Computed values

When Al4PAs3 (No. 25) (uniaxial [001] strain of -3%) is calculated with GGA-PBEsol (remark: without LO-TO splitting), the highest optical phonon frequency at Γ is 418 cm⁻¹.
We ran DFT-LDA on NaZnAs (P-6m2) and found that its N(E) within ~0.2 eV of EF is 0.029 states/eV per atom.
When ZrZn2 (No. 189) is calculated with HSE, the average volume per atom is 17.1 Å³/atom. When ZrZn2 (Fd-3m) is measured, the volume is 16.86 Å³/atom (diffraction).
We ran r²SCAN on Be3CdS2Se2 (No. 160) (same cell size and shape as Be3ZnS2Se2) and found that its average nearest-neighbor distance is 2.141 angstrom and its Cd-site bond length averaged over the 4 nearest neighbours is 2.511 angstrom.
When AuZn3 (No. 221) is calculated with AM05, the average volume per atom is 14.6 Å³/atom. Experiment gives AuZn3 (Pm-3n) a volume of 15.43 Å³/atom (diffraction).
When CsRbZnTe (No. 216) is calculated with PBEsol+D3(BJ), the average volume per atom is 36.9 Å³/atom.
We ran r²SCAN on MgZn2S3 (No. 119) (pressure: 1 GPa) and found that its average volume per atom is 20.2 Å³/atom.
When TaWSi2C4 (No. 156) is calculated with GGA-PBEsol (remark: without LO-TO splitting), the highest optical phonon frequency at Γ is 814 cm⁻¹.